First-principles data

| Compound | Symmetry | Case | Functional | Remark | Result | expt. |
|---|---|---|---|---|---|---|
| (111) antiperovskite BiCa3N surface | - | against: InP | band alignment in G0W0 (on r²SCAN's bands) | - | quasiparticle ionisation energy (IE) from G_0W_0 4.33 eV; electron affinity from one-shot GW 2.94 eV; E_CBM − E_CBM(InP) at the G₀W₀ level 1.59 eV; G0W0 valence band offset (hole barrier) from InP -1.65 eV; minimum carrier injection barrier from InP in G0W0 -1.65 eV | - |
| (010) orthorhombic calcium metastannate surface | - | - | band alignment in G0W0 (on r²SCAN's bands) | from the mean of two faces 1.5 eV apart; about 1.4 eV more on a face of like energy | quasiparticle ionisation energy (IE) from G_0W_0 7.33 eV; electron affinity χ of the lowest-energy surface from G_0W_0 2.46 eV | CaSnO3 (Pnma): ionisation energy = 8.207 eV (film, 17 nm, in situ UPS) |
| Ga3BN4 | Cm | (010) surface | band alignment in G0W0 (on r²SCAN's bands) | the crystal distorts in a learned potential | quasiparticle ionisation energy (IE) from G_0W_0 6.56 eV; electron affinity χ of the lowest-energy surface from G_0W_0 2.57 eV | - |
| NaAlSe2 | I4/mcm | (110) surface | band alignment in G0W0 (on r²SCAN's bands) | about 2.1 eV more on a face of like energy | quasiparticle ionisation energy (IE) from G_0W_0 5.39 eV; electron affinity χ of the lowest-energy surface from G_0W_0 1.32 eV | - |